First-principles data

| compound | space group | case | method | remark | result | experiment |
|---|---|---|---|---|---|---|
| Cd5Se2Te3 | C2/m | - | DFT-r2SCAN | - | formation energy per atom -0.48 eV per atom | - |
| hexagonal Ni2In | P63/mmc | - | DFT-r2SCAN | - | volume 13.6 Å^3/atom | volume = 12.97 Å³/atom (diffraction) |
| NbSiC2 | P63mc | - | DFT-PBE | - | density of states within about 0.2 eV of the Fermi energy 0.427 states/eV per atom | - |
| Fe2CoNi | Fm-3m | pressurized to 12 GPa | rVV10 | - | density of states within about 0.2 eV of the Fermi energy 1.484 states/eV per atom; average Fermi velocity 1.909 10⁵ m/s; spin polarisation near the Fermi level -80.03 %; maximum local spin moment 2.569 Bohr magnetons | - |
| In2GaP2As | P3m1 | - | PBE+D3(BJ) | - | theoretical Eg (direct) 0.246 eV | - |
| VTiSi2 | Cmmm | uniaxial strain ε = -1.5% along [001] | MS2 | - | volume 13.7 Å^3/atom | - |
| Mn2AlB | Pmn21 | - | DFT-PBEsol | - | density of states within about 0.2 eV of the Fermi energy 0.785 states/eV per atom; spin polarisation near the Fermi level -6.01 %; maximum local spin moment 2.030 Bohr magnetons | - |
| SrSnS3 | P63/mmc | - | DFT-PBEsol | - | cell parameter a 6.701 Å; c-axis length 6.238 Å; ρ_calc 4.141 g/cm3; avg. NN distance rNN 2.701 Å | - |
| GeSc2Te4 | - | atomically thin sheet | DFT-PBEsol | doubtful | E_vac − EF 5.06 eV | - |
| wurtzite CuCl | P63mc | -3% uniaxial strain along [11-20], other dimensions held | DFT-PBE | - | avg. NN distance rNN 2.302 Å; d_min(Cu–first shell) 2.302 Å; maximum first-shell Cu–neighbour separation r_max 2.342 Å | - |
| Ta6AlSb | Pm-3 | - | DFT-PBEsol | - | formation energy per atom -0.08 eV per atom | - |
| Ni2In-type FeNiGe | - | +0.8% isotropic strain within the (11-20) plane | DFT-PBE | - | volume 12.3 Å^3/atom | - |
| In3GaP4 | R3m | uniaxial strain ε = +3% along [0001] | DFT-PBEsol | - | hole effective mass (harmonic mean over directions) 0.105 m₀; energy difference ΔE with respect to the unstrained lattice 7.794 meV atom⁻¹; applied uniaxial stress (σ > 0 for tension) 3.510 GPa | - |
| CdZn3S2Te2 | P-4m2 | -0.8% isotropic strain within the (001) plane | HSE06@PBE | - | theoretical band gap Eg 1.54 eV | - |
| ZrS2 | P63mc | - | r²SCAN+D3(BJ) | - | me* 0.71 m₀ | - |
| Na3InF6 | Fm-3m | - | SCAN | doubtful | hole effective mass (harmonic mean over directions) 2.905 m₀ | - |
| FeTe2 | P-3m1 | - | rev-vdW-DF2 | not the ground state | density of states within about 0.2 eV of the Fermi energy 1.161 states/eV per atom; average Fermi velocity 2.547 10⁵ m/s; spin polarisation near the Fermi level -62.96 %; maximum local spin moment 1.106 Bohr magnetons | - |
| CuAlTi2O6 | R3 | - | DFT-PBEsol | - | theoretical band gap Eg 1.05 eV | - |
| ZrRu3B2 | P6/mmm | - | DFT-PBE | - | formation energy per atom -0.46 eV per atom | - |
| Hf3NbFe8 | P3m1 | - | DFT-PBE | - | density of states within about 0.4 eV of the Fermi energy 1.025 states/eV per atom; spin polarisation near the Fermi level -8.47 %; maximum local spin moment 1.761 Bohr magnetons | - |
| Cd3ZnTe4 | Cm | +1.5% biaxial strain in the (001) plane | DFT-r2SCAN | - | volume 34.0 Å^3/atom | - |
| Fe2CuNi5 | Pmmm | +1% isotropic strain within the (001) plane | DFT-PBE | - | density of states within about 0.2 eV of the Fermi energy 0.773 states/eV per atom; spin polarisation near the Fermi level -55.24 %; maximum local spin moment 2.926 Bohr magnetons; energy difference ΔE with respect to the unstrained lattice 1.438 meV atom⁻¹; avg. in-plane stress (+ = tension) 2.074 GPa | - |
| WMoSe2Te2 | P-6m2 | (0001) plane strained biaxially by +2.4%, remaining dimensions unchanged | rev-vdW-DF2 | - | avg. in-plane stress (+ = tension) 4.099 GPa | - |
| Pd2NiCd | Pmm2 | - | DFT-PBEsol | - | theoretical band gap Eg 0.00 eV | - |